Computed values

formula	space group	case	functional	result	lab value
monoclinic ZrSe3	P2_1/m	-2% uniaxial strain along [010]	r²SCAN+D3(BJ)	a 5.444 Å; unit-cell edge length b 3.684 Å; unit-cell edge length c 9.533 Å; density 5.748 g cm⁻³; nearest-neighbor distance averaged over all atoms 2.534 Å; d_min(Se–first shell) 2.347 Å	ZrSe3 (monoclinic quasi-1D ZrSe3, P21/m): a = 5.415, b = 3.753 Å (300 K, powder XRD, on the paper's own axes)
Li3NbO4	I4/mmm	-0.75% biaxial strain in the (110) plane	r²SCAN	a 4.098 Å; unit-cell edge length c 8.390 Å; density 4.190 g cm⁻³; nearest-neighbor distance averaged over all atoms 1.999 Å; d_min(O–first shell) 1.909 Å; longest center-to-vertex distance in the O coordination polyhedron 2.286 Å	-